Computed values

trigonal AsSn$_{2}$Te$_{2}$Tl (space group #164) by r2SCAN+rVV10 → V/N 29.4 Å³/atom
monoclinic Ir$_{2}$Ni$_{2}$Rh (space group #12) by r2SCAN+rVV10 → V/N 12.6 Å³/atom
YMnCo4 (space group F-43m, #216) by DFT (r2SCAN) → V/N 13.9 Å³/atom
GdFeO3-type LaO$_{3}$Ti by DFT (r2SCAN) → V/N 12.5 Å³/atom [lab value: volume = 12.52 Å³/atom (diffraction)]
rhombohedral NbP$_{8}$Sc$_{5}$Zr$_{2}$ (space group #160) by DFT (r2SCAN) → V/N 18.3 Å³/atom
monoclinic ScTe$_{6}$Zr (space group #6) by r2SCAN+D4 → V/N 30.2 Å³/atom
tetragonal Cd$_{3}$S$_{4}$Zn (space group #121) by r2SCAN+rVV10 → V/N 23.5 Å³/atom
rhombohedral Mo$_{2}$Nb$_{2}$O$_{12}$RbTl (space group #160) by DFT (r2SCAN) → V/N 14.1 Å³/atom